Calculations on InGaTeO6 [P312] with HSE06 hybrid DFT yield a calculated direct gap Eg^dir of 3.56 eV.

With r2SCAN meta-GGA, we obtain for N4 Th1 Y3 [Pm3̄m] a magnetic moment of 0.00 Bohr magnetons per atom.

Calculations on Be1 O2 Zn1 [Pna2₁] with r2SCAN meta-GGA yield a ΔHf of -2.28 eV/atom.

Experimentally, Li2TeO4 (tetragonal, distorted inverse spinel, P4122) has a density of 4.48 g/cm³ (measured density). Calculations on Li2TeO4 [P2/c] with r2SCAN meta-GGA yield a mass density of 4.53 g/cm^3 and a cohesive energy of the solid of 4.07 eV/atom.

Calculations on silicon doped with 5×10¹⁶ cm⁻³ bismuth and strained by −0.3% with VASP (PBEsol) (remark: the next with an even envelope) yield an energy gap to the next level of 15.1 meV.

Calculations on the HO–Si(O)(O)–Si–NH₂ surface dimer under −0.5% strain with VASP (PBE, half hole) yield a shift in 2p binding energy of the Si atom on the left of 2.89 eV and a Si 2p binding energy shift of the right atom of 0.88 eV.

As measured, Pt3In (Pm-3m) has a volume of 15.86 Å³/atom (diffraction). With r2SCAN meta-GGA, we obtain for L12 Pt3In [Pm-3m] an average volume per atom of 16.2 A^3/atom.

With r2SCAN meta-GGA, we obtain for Ag1 Na1 O4 Sc2 [R3̄m] a ΔHf of -2.75 eV/atom.

Calculations on the (101) surface of Co1 Fe1 Pr2 Si6 [Amm2] (NM calculation) with r2SCAN meta-GGA yield a surface energy per unit area of 1.38 J/m2.

Calculations on cubic beryllium nitride with the study of doping limits (r²SCAN, against HSE06's band edges) yield a p-type doping limit above the VBM of 1.12 eV.

Calculations on Al1 Ge1 Sc1 [Cmcm] with r2SCAN meta-GGA yield a ΔHf of -0.64 eV/atom.

With r2SCAN meta-GGA, we obtain for KSr2PdH5 [I4/mcm] an average volume per atom of 16.1 A^3/atom.

Calculations on N2 Na1 Re1 [R3m] with r2SCAN meta-GGA yield a mass density of 9.38 g/cm^3 and a cohesive energy of the solid of 5.03 eV/atom.

With r2SCAN meta-GGA, we obtain for Zr9Pb2C8 [R-3m] a calculated VBM–CBM gap of 0.00 eV.

Calculations on Zn-ZIF with CN at the 2-position and H at the 4- and 5-positions of the linker with our DFT code (PBE-D4) yield a bulk modulus K of 6.49 GPa, a static dielectric constant of 2.62 and a diameter of the largest included sphere (Di) of 9.75 Å.

Calculations on B1 Hf2 Tl2 [P3̄m1] with the learned potential PET-MAD, at its own relaxed structure and not DFT's yield a volume V after geometry optimisation with a machine-learned force field of 20.40 A^3/atom, a MLIP formation energy (MLIP-relaxed structures) of -0.292 eV/atom and a MLIP energy above competing phases (MLIP-relaxed structures) of 84 meV per atom.